With GFN1-xTB (tight binding), we obtain for P_{S} (site 5 of 5) in trigonal ordered MoS1.25Se0.75 (P3m1, No. 156) (1 in 15) (remark: doubtful: it relaxed to a cell whose proportions differ from the given one's by over 8%) a calculated largest gap near EF of 0.367 eV and a calculated energy gap between occupied and unoccupied states of 0.000 eV.
With PBE+D4, we obtain for neutral Ga_{Al} (site 2 of 2) in orthorhombic InGaAl2N4 (P222_1, No. 17) (32-atom cell) a calculated largest gap near EF of 1.746 eV and a calculated energy gap between occupied and unoccupied states of 1.746 eV.
With DFT (PBEsol), we obtain for neutral v_{S} in cubic Y2ZnS4 (Fd-3m, No. 227) (28-atom cell) a calculated largest gap near EF of 0.645 eV and a calculated energy gap between occupied and unoccupied states of 0.645 eV.
As measured, K2SiF6 (Fm-3m) has an optical gap of 9.6 eV (powder, 7.3 K, exciton peak in synchrotron VUV luminescence excitation spectrum). With HSEsol, we obtain for cubic K2SiF6 (Fm-3m) a calculated largest gap near EF of 9.735 eV and a calculated energy gap between occupied and unoccupied states of 9.735 eV.
Calculations on orthorhombic ordered Mg0.125Zn0.875O (Amm2, No. 38) with r2SCAN+D3(BJ)-ATM yield a calculated largest gap near EF of 1.405 eV and a calculated energy gap between occupied and unoccupied states of 1.405 eV.
When unstrained SiC (phase not stated) is measured, the band gap is 3.0 eV (indirect, at low temperature). With WC, we obtain for tetragonal SiC (I-4m2, No. 119) (under +0.5% of biaxial strain in the (001) plane) a calculated largest gap near EF of 1.228 eV and a calculated energy gap between occupied and unoccupied states of 1.228 eV.
Calculations on neutral v_{N} (site 2 of 4) in α-Ge3N4 (28-atom cell) with BLYP yield a calculated largest gap near EF of 1.383 eV and a calculated energy gap between occupied and unoccupied states of 0.000 eV.
With PBE+U, we obtain for monoclinic Cu2InAlO4 (C2/m, No. 12) a calculated largest gap near EF of 1.043 eV and a calculated energy gap between occupied and unoccupied states of 1.043 eV.
Calculations on a neutral Ca vacancy in Ca2NI (R-3m) (28-atom cell) with DFT (r2SCAN) yield a calculated largest gap near EF of 2.213 eV and a calculated energy gap between occupied and unoccupied states of 0.402 eV.
In experiments on undoped Si3N4 (amorphous), the band gap is 5.0 eV (approximate value). Calculations on neutral v_{N} (site 1 of 2) in beta-Si3N4 (P6_3/m, No. 176) (42-atom cell) with DFT (PBE) yield a calculated largest gap near EF of 2.379 eV and a calculated energy gap between occupied and unoccupied states of 0.000 eV.
Calculations on In4TeSe2S (P3m1) with HSE06@PBE yield a calculated largest gap near EF of 0.862 eV and a calculated energy gap between occupied and unoccupied states of 0.862 eV.
Calculations on Te_{I} in tetragonal RbNaHI (P4mm, No. 99) (25% Te) with DFT (PBE) yield a calculated largest gap near EF of 2.959 eV and a calculated energy gap between occupied and unoccupied states of 0.000 eV.